Calculated properties

* Si<sub>2</sub>GeSn in P3m1, (10-10) in-plane biaxial strain of -3%, no out-of-plane cell relaxation: PBEsol DOS within ~0.2 eV of E<sub>F</sub> 0.156 states/eV per atom, average Fermi velocity 4.437 10⁵ m/s, ΔE vs. the undeformed cell 23.91 meV atom⁻¹, average of the two in-plane principal stresses (tension taken as positive) -5.668 GPa
* Cs<sub>2</sub>YbCl<sub>4</sub> in I4/mmm, (001) in-plane biaxial strain of +1.5%, no out-of-plane cell relaxation: HSE06 min. optical phonon freq. at Γ (imag. as negative) 26.50 cm^-1
* Zn3Be3Se5Te in P3m1: PBEsol bulk modulus K 68 GPa
* Pt<sub>2</sub>Ge<sub>2</sub>TeS in P2<sub>1</sub>: PET-MAD-S 1.6 (machine-learned potential) S-wave velocity of the polycrystalline material 2.618 km/s, Debye temperature from elastic constants 324.3 K
* Zr<sub>4</sub>AgGa in I422: PBEsol stiffness matrix element C33 155.8 GPa, stiffness matrix element C44 32.45 GPa, free-carrier plasma energy averaged over all directions 2.554 eV, free-carrier plasma energy in the ab plane 2.153 eV, Drude plasma frequency for light polarized along c 3.209 eV, direction-averaged resistivity scaling figure of merit (ρ<sub>0λ</sub>) 18.77 10⁻¹⁶ Ω m²
* MgAl<sub>2</sub>GeN<sub>4</sub> in I-42m, +3% (100) biaxial strain: r2SCAN ΔE vs. the undeformed cell 15.31 meV atom⁻¹, average of the two in-plane principal stresses (tension taken as positive) 7.226 GPa
* Rb<sub>2</sub>SeO<sub>2</sub>F<sub>4</sub> in I4/mmm: PBEsol modulus of rigidity (Hill average) 8.04 GPa, VRH-averaged elastic modulus E 21.06 GPa, Voigt-Reuss-Hill Poisson ratio ν<sub>VRH</sub> 0.310, aggregate compressional wave velocity V<sub>P</sub> 2.782 km/s, S-wave velocity of the polycrystalline material 1.460 km/s
* CdZnSi<sub>2</sub>As<sub>4</sub> in I-4, (100) in-plane biaxial strain of +2%, no out-of-plane cell relaxation: HSE06 mean distance to the closest neighbouring atom 2.442 Å, shortest center-to-vertex distance in the Zn coordination polyhedron 2.533 Å, longest Zn–neighbour distance in the first coordination sphere 2.539 Å
* Ru<sub>3</sub>NiAl<sub>4</sub> in Pmmm: PBEsol heat of formation -0.69 eV per atom
* Cd2Zn4S5Se in R3m: PBE0 theoretical VBM–CBM gap 3.01 eV
* HfTiTe<sub>4</sub> in Imm2: GAM (remark: doubtful: the cell's symmetry or starting geometry may have kept it from a lower structure) DOS within ~0.4 eV of E<sub>F</sub> 0.673 states/eV per atom
* Sr2Cu2SiGe in P-6m2: SevenNet-0 (machine-learned potential) heat of formation -0.38 eV per atom
* PtNi<sub>3</sub>Al<sub>4</sub> in Cmmm: LDA DOS within ~0.2 eV of E<sub>F</sub> 0.366 states/eV per atom
* WPtAl in P4/nmm: EAM (force field) (remark: without LO-TO splitting) highest phonon wavenumber at q = 0 (without LO–TO splitting) 279 cm^-1
* indium monotelluride (InTe) in R3m: LDA average volume per atom 34.2 Å³ per atom [experiment: InTe (Fm-3m): volume = 29.22 Å³/atom (diffraction)]
* B<sub>2</sub>NP in P-4m2, under an applied pressure of 2 GPa: GFN1-xTB (tight binding) average volume per atom 8.8 Å³ per atom
* Ru3IrNi2 in P3m1: PBEsol bulk modulus K 304 GPa
* CaSn<sub>2</sub> in Cmcm: r2SCAN (remark: doubtful) DOS within ~0.2 eV of E<sub>F</sub> 0.561 states/eV per atom
* BiSbAs<sub>2</sub> in R3m, [1-100] axis strained by +1%, remaining dimensions unchanged: r²SCAN+D3(BJ) min. optical phonon freq. at Γ (imag. as negative) 44.69 cm^-1
* Au2HgSnTe4 in I-42m: r²SCAN+SOC average volume per atom 33.1 Å³ per atom
* Ag<sub>2</sub>Si in R-3m: r2SCAN heat of formation 0.24 eV per atom
* Ag<sub>2</sub>ZnGa<sub>2</sub> in P-3m1: optB88-vdW DOS within ~0.2 eV of E<sub>F</sub> 0.214 states/eV per atom
* TiIrCu in Cmcm: r2SCAN min. optical phonon freq. at Γ (imag. as negative) 54.08 cm^-1
* Ba<sub>4</sub>TeSe<sub>3</sub> in R-3m: PET-MAD-S 1.6+D3(BJ) (machine-learned potential) stiffness matrix element C44 30.77 GPa, Voigt-Reuss-Hill Poisson ratio ν<sub>VRH</sub> 0.251, aggregate compressional wave velocity V<sub>P</sub> 3.699 km/s, S-wave velocity of the polycrystalline material 2.134 km/s, Debye temperature from elastic constants 210.7 K